KMnSb (P4/nmm): theory against experiment

Lattice constant c. In the lab it is 8.147 Å (295 K, neutron powder diffraction) and 8.121 Å (powder, 11 K, neutron diffraction). Calculations give 8.184 Å with DFT-PBEsol.

Lattice constant a. Experiment gives 4.629 Å (diffraction) and 4.648 Å (295 K, neutron powder diffraction). Calculations give 4.495 Å with DFT-PBEsol.

Volume. Measurements give 29.00 Å³/atom (diffraction). Calculations give 27.59 Å³/atom with DFT-PBEsol, 30.9 Å³/atom with PET-OMat-S (machine-learned potential), 31.47 Å³/atom with PBE+U, 29.63 Å³/atom with DFT-r2SCAN, 28.94 Å³/atom with r2SCAN+rVV10, 29.28 Å³/atom with DFT-PBE and 29.12 Å³/atom with SCAN.